DFT results

crystal  space group  case  theory  remark  result  expt.
Ge₃WN₄  P-3m1  -  r2SCAN meta-GGA  -  D_calc 7.49 g cm⁻³; formation energy with respect to competing phases 17 meV/atom; atomization energy per atom 5.09 eV/atom; total DOS at the Fermi energy 0.06 per eV per atom  -
murashkoite (FeP)  -  -  r2SCAN meta-GGA  -  volume per atom 11 Å3/atom  volume 11.80 Å³/atom (diffraction)
Cu3Ge2Sb5  I-43m  -  r2SCAN+rVV10  -  volume per atom 21 Å3/atom  -
ordered Mg₀.₅Zn₀.₅Te  I-42d  light: 450, lifetime: 1, gap: HSE06, bands: semilocal  a photovoltaic cell's simulation (drift-diffusion, with HSE06's gap and AMSET on r2SCAN's bands)  -  PCE under a 450 nm laser 61.8 %; Voc (450 nm laser) 2.01 V; J_sc/P_in (450 nm laser) 359 mA/W; FF (laser, λ = 450 nm) 86 %  -
intermetallic Ti₃CrSn₈  C2  double counting: fixed, bands: r2scan, kelvin: 600  r2SCAN+DMFT at 600 K with a fixed double counting  -  magnetic-ion character at the poorer band edge in DMFT, set to 0 if gapless or if a wide band determines the gap 0.00 %  -
AcNiO₂ (actinium nickel oxide)  P4/mmm  -  r2SCAN meta-GGA  -  bulk modulus 148 GPa  -
Co5Pd8S14  C222  -  r2SCAN meta-GGA  -  D_calc 5.29 g cm⁻³; atomization energy per atom 4.05 eV/atom; total DOS at the Fermi energy 0.275 per eV per atom  -
Mo3O4  I41/amd  -  r2SCAN+U  the magnetic order is undecided  magnetic moment per atom 0.0 Bohr magnetons per atom  -